When ZnS (P63mc) is measured, the volume is 19.81 Å³/atom (diffraction). According to Stillinger-Weber (force field), wurtzite ZnS [P6_3mc] (starting from the wurtzite structure) has a volume of 19.7 Å³/atom.
Measurements on unstrained PtS (P42/mmc) find a volume of 18.36 Å³/atom (diffraction). According to r2SCAN, PtS [P42/mmc] (+0.75% biaxial strain in the (001) plane) has a volume of 18.8 Å³/atom.
According to PBEsol, KZn2Ga [F-43m] (remark: doubtful: the cell is unstable against strain in DFT) has an elastic constant C11 of 40.89 GPa, an elastic constant C12 of 25.32 GPa, an elastic constant C44 of -29.24 GPa, a shear modulus (Hill average) of 7.24 GPa, a Young's modulus (Hill average) of 20.11 GPa and a Poisson's ratio (Hill average) of 0.390.
At the PBE level, CoBiTe [P2/m] (-1.2% uniaxial deformation along [100]) shows a longest distance from Bi to its first shell of neighbours of 2.658 Å and a mean transverse strain of 0.393 %.
When Mg0.25Zn0.75O (alloy, wurtzite, P63mc) is measured, the band gap is 3.8 eV (film, 300 K, optical absorption). At the HSE06@PBE level, ordered Mg0.25Zn0.75O [P3m1] shows a calculated band gap of 2.87 eV.
At the r2SCAN level, VWO5 [Pmc21] shows a density of states within about 0.4 eV of the Fermi level of 0.331 states/eV per atom.
According to PET-MAD-S 1.6 (machine-learned potential), K2AgI3 [P-3m1] has an elastic constant C44 of 10.34 GPa and a Poisson's ratio (Hill average) of 0.368.
According to r2SCAN, MnFePt3Ni3 [P-4m2] ((001)-plane biaxial strain: +3%) has a magnetic moment of 1.32 μB/atom.